Computed values

Sr2YInSe5 (strontium yttrium indium selenide) (Cmc21, #36) by DFT (PBEsol) -> mean electron mass 0.20 electron masses
vacancy-ordered double perovskite cesium hexachlorostannate (Fm-3m, #225), +2.4% strain applied along the [001] axis by r²SCAN+D3(BJ) -> mean electron mass 0.58 electron masses
Hf2O8PbSi (P2, #3) by HSE06@PBE -> calculated band gap 3.59 eV
Pb2SnS3 (lead tin sulfide) (P-3m1, #164) by PET-OMat-S (machine-learned potential) -> volume 26.3 Å³ per atom
AlGaO3 (R3c) by DFT (PBEsol) -> volume 9.1 Å³ per atom
intermetallic WPt (P4/mmm, #123) by revPBE+SOC -> density of states within about 0.2 eV of the Fermi level 0.710 states/eV per atom, mean Fermi velocity 4.390 10⁵ m/s
Au6CTe (P-6m2, #187) by PBE+rVV10L -> density of states within about 0.2 eV of the Fermi level 0.403 states/eV per atom
Ta3AlC4 (Cmmm) by DFT (PBE) -> bulk modulus 294 GPa
NaCdSb (sodium cadmium antimonide) (Pnma, #62), -2.4% (100) biaxial strain by r²SCAN+D3(BJ) -> energy relative to the unstrained cell 9.524 meV/atom, mean in-plane stress, positive in tension -2.538 GPa
platinum disulfide, 2D sheet, biaxial strain ε∥ = +4.8% by rSCAN -> energy relative to the unstrained cell 57.21 meV/atom, mean in-plane stress, positive in tension 4.956 N/m
ordered In0.5Al0.5Sb (Cm, #8), -1.5% (010) biaxial strain by optB88-vdW -> calculated smallest direct gap 0.599 eV
HgCr2S4 (Fd-3m), -2% uniaxial strain along [001] by PET-OMat-S (machine-learned potential) -> volume 19.6 Å³ per atom
BBe2F2KO3 (R32, #155), P = 10 GPa by DFT (PBEsol) -> hole mass (harmonic mean over directions) 2.567 m_e
tantalum(V) nitride (Cmcm, #63) by revPBE -> hole mass (harmonic mean over directions) 0.561 m_e
ordered Mg0.25Cd0.25Zn0.5O (P3m1, #156), +0.75% (0001) biaxial strain by PBE+D3(BJ) -> hole mass (harmonic mean over directions) 0.604 m_e
HfPtS2Se2 (P2/m, #10) by DFT-LDA (remark: doubtful) -> mean electron mass 0.43 electron masses
Pb2HfSnO6 (lead hafnium tin oxide) (P4/mmm, #123) by DFT (PBEsol) (remark: doubtful: it includes the strain energy of another functional's geometry) -> energy of formation -1.98 eV per atom
VSeTe (P-6m2), on the lattice of MoSeTe by DFT-LDA -> density of states within about 0.2 eV of the Fermi level 1.012 states/eV per atom, spin polarisation near the Fermi level -12.27 %, largest spin moment on one atom 0.549 μB
GeSi3O8 (C2), -0.8% biaxial strain in the (001) plane by rigid-ion Morse (force field) -> energy relative to the unstrained cell 0.250 meV/atom, mean in-plane stress, positive in tension -0.360 GPa
intermetallic FeCoPtNi (Pmmm, #47), +1.5% strain applied along the [010] axis by RPBE -> net moment 1.40 μB per atom [lab value: unstrained Fe0.25Co0.25Ni0.25Pt0.25 (alloy, Fm-3m): saturation moment per atom = 1.456 μB (50 K, isothermal magnetization curve)]
LaLuO3 (P3m1) by DFT (PBE) (remark: doubtful) -> mean distance to the nearest neighbour 2.279 Å, mean distance from the Lu site to its 4 nearest neighbours 2.186 Å
cadmium metaarsenate (P-31m, #162) by HSE06@PBE -> calculated band gap 3.95 eV
Cd2Sn2Se3S (I4/mmm), at 1 GPa by DFT (PBE) -> volume 24.9 Å³ per atom
MgO6Sn2Te (Fm-3m, #225) by r2SCAN meta-GGA -> mean electron mass 0.31 electron masses